SiGe (P3m1) (-1.5% uniaxial strain along [1-100]) was studied in PET-OMAD-S (machine-learned potential), where its frequency of the lowest Γ-point optical mode (negative values denote imaginary frequencies) equals 59.26 1/cm. Within Stillinger-Weber (force field), zinc-blende ZnS (F-43m) (+2% uniaxial strain along [111]) is found to have a strain-induced change in total energy of 1.535 meV atom⁻¹ and an axial stress under uniaxial loading (tensile positive) of 1.072 GPa. Within PBE, Pb2ZrHfO6 (R3m) (+1.6% uniaxial strain along [0001]) (remark: doubtful) is found to have a m_h* (harmonic average over directions) of 1.016 m_e. FeCd13 (C2/m) was studied in PBEsol, where its shortest center-to-vertex distance in the Cd coordination polyhedron equals 2.841 Å and its maximum distance from Cd to its first-shell neighbors equals 3.594 Å. Within PBE, NaAl2NbO6 (P4mm) is found to have a D_calc of 3.452 g/cm³, an average nearest-neighbor distance ⟨d_NN⟩ of 1.911 Å, an a of 3.616 Å, a unit-cell parameter c of 9.779 Å and a first-shell ⟨d⟩ at the Al site of 1.915 Å. Within PBE, K2PbO3 (Cmc21) is found to have a theoretical E_g (direct) of 1.324 eV. In experiments on InN (P63mc), the band gap is 0.7 eV (photoluminescence). Within HSE06, wurtzite InN (P63mc) is found to have a theoretical band-gap energy of 0.66 eV. In experiments on SrTiO3 (Pm-3m), the formation enthalpy is -1672.4 kJ/mol (298 K). cubic SrTiO3 was studied in PBE, where its formation energy equals -3.16 eV atom⁻¹.